Compound & Space group & Case & measured & Method & Remark & Result \\
\hline
Na5H4F & R-3m & neutral H vacancy (site 2 of 2), 40-atom cell, from the pure elements & - & DFT-r2SCAN & - & ΔEf 1.31 eV \\
tetragonal Ir4PtAl5 & P4/mmm, #123 & Si_Al (next to 8 Ir), 1 out of 20 & - & DFT-r2SCAN & - & density of states within about 0.4 eV of the Fermi energy 0.202 states/eV per atom \\
B4PAs2Sb & R3m & (11-20) surface, 6.8 Å film & - & DFT-HSE06 & - & calculated Eg^dir 1.446 eV \\
face-centered cubic nickel & - & - & ordered moment = 0.6 μB (for Ni, reduced to saturation at 0 K) & WC & - & density of states within about 0.4 eV of the Fermi energy 1.522 states/eV per atom; spin polarization near EF -64.90 %; largest on-site spin moment 0.647 μ_B \\
monoclinic Lu2TiSiO7 & Cm, #8 & - & - & DFT-r2SCAN & - & lattice parameter a 6.715 Å; unit-cell parameter b 9.021 Å; lattice parameter c 4.973 Å \\
Pd5Au2Ag & Pbam & neutral Au vacancy, 32-atom cell & - & optB88-vdW & - & density of states within about 0.4 eV of the Fermi energy 1.107 states/eV per atom \\
orthorhombic YPdGe2 & Cmcm, #63 & (001) surface plane, 8.5 Å slab & - & mBEEF & - & work function 4.10 eV \\
Mg4Cu5Zn & P4/mmm & - & - & DFT-HSE06 & - & calculated band-gap energy 0.00 eV \\
Ca6Au5Cu & Cmmm & neutral Ca-on-Au antisite (site 1 of 3), 36-atom cell, from the pure elements & - & WC & doubtful: it includes the strain energy of another functional's geometry & ΔEf 1.64 eV \\
Mn2PdPtTe8 & C2/m & - & - & DFT-PBEsol & - & average distance from Pd to its 6 nearest neighbors 2.690 Å; average distance from Pt to its 6 nearest neighbors 2.683 Å \\
Cu2CoSiO5 & C2/m & - & - & DFT-HSE06 & doubtful: the run may have ended in a false, metastable or unconverged electronic or spin state & calculated widest DOS gap near the Fermi level EF 3.277 eV; calculated HOMO-LUMO energy gap ΔEHL 3.277 eV \\
CaPdCd & Pnma & neutral Pd-on-Cd antisite, 24-atom cell, from the pure elements & - & DFT-HSE06 & doubtful: it includes the strain energy of another functional's geometry & ΔEf -0.16 eV \\
tetragonal Ga2S2Te & I41md, #109 & Mn_Ga, 1 out of 12 & - & PET-OMat-S (machine-learned potential) & - & energy of substitution 0.89 eV \\
rhombohedral MgRh3Zn2O8 & R-3m, #166 & Va_O[0] (next to 1 Mg, 2 Rh and 1 Zn), supercell size: 28 atoms & - & DFT-PBEsol & - & density of states within about 0.4 eV of the Fermi energy 0.550 states/eV per atom \\
Ba2MgAu & R3m & (11-20) surface, 14.2 Å film & - & SCAN+rVV10 & - & work function 2.78 eV \\
indium orthovanadate & - & (001) thin film, roughly 7 Å in thickness, outermost O sites occupied by S & - & DFT-PBEsol & - & work function 5.24 eV \\
HfZr3Pd4Ge4 & Pm & - & - & r2SCAN+D3(BJ)+SOC & - & formation energy from the elements -0.96 eV atom⁻¹ \\
LaSe2 & Immm & (100) surface, 4.3 Å film & - & DFT-PBEsol & - & ionization potential 4.90 eV \\
tetragonal TiNb7 & I4/mmm, #139 & W_Nb (site 1 of 3), 1 out of 28 & - & r2SCAN+SOC & - & density of states within about 0.4 eV of the Fermi energy 1.428 states/eV per atom \\
orthorhombic ordered AlP0.125As0.75Sb0.125 & Pmm2, #25 & Sn_P, 1 out of 4 & - & PBEsol+D3(BJ) & doubtful: it includes the strain energy of another functional's geometry & energy of substitution 2.26 eV \\
tetragonal La2YSb3O8I2 & I4mm, #107 & - & - & DFT-r2SCAN & - & V/N 18.5 A^3/atom \\
AlB2-type yttrium diboride & P6/mmm, #191 & Bi_Y, 1 out of 8 & - & DFT-HSE06 & - & density of states within about 0.4 eV of the Fermi energy 0.245 states/eV per atom \\
In4Al3P7 & R3m & neutral P vacancy (site 5 of 7), 42-atom cell & - & DFT-PBEsol & doubtful: the moment doesn't fit the electron count, so bands are partly filled on this k-mesh & total magnetic moment per cell 0.625 μ_B; largest on-site spin moment 0.041 μ_B \\
Nb8Mo6FeNi & Fmmm & - & - & BEEF-vdW & doubtful: it includes the strain energy of another functional's geometry & formation energy from the elements -0.07 eV atom⁻¹ \\
orthorhombic ordered In0.6Al0.4P0.8As0.2 & Imm2, #44 & (010) surface plane, 8.1 Å slab & - & PET-OMat-S (machine-learned potential) & - & γ_surf 0.66 J/m2 \\
Ca6Pt5Au & Immm & (001) surface, 22.0 Å film & - & DFT-r2SCAN & - & work function 2.90 eV \\
Ga4AlPSb4 & R3m & Si substituting for Ga (site 3 of 4), 1 in 12 & - & r2SCAN+SOC & - & density of states within about 0.4 eV of the Fermi energy 0.179 states/eV per atom \\
Mg2Sc2MnS6 & - & (110) thin film, thickness: approx. 10 Å, indexing: ordered cell, substitution: O for outermost S & - & DFT-HSE06 & - & ionization potential 4.75 eV \\
orthorhombic ordered W0.2Mo0.8Ge2 & Fmmm, #69 & (001) surface plane, 11.7 Å slab & - & DFT (LDA) & doubtful: it includes the strain energy of another functional's geometry & γ_surf 2.04 J/m2 \\
RuCoNiAl & - & (100) film, about 7 Å thick, with Ir for the outermost Al & - & HSE12s & - & density of states within about 0.2 eV of the Fermi energy 0.292 states/eV per atom; spin polarization near EF 4.73 %; largest on-site spin moment 2.530 μ_B \\
IrGe4 & P3121 & As substituting for Ge (site 2 of 3), 1 in 24 & - & r2SCAN+SOC & - & density of states within about 0.4 eV of the Fermi energy 0.191 states/eV per atom \\
monoclinic Sc4InGaON5 & Cm, #8 & widely separated impurity pair & - & DFT-r2SCAN & - & lattice parameter a 11.06 Å; unit-cell parameter b 6.299 Å; lattice parameter c 9.425 Å; shortest O···O pair distance d_min 4.355 Å \\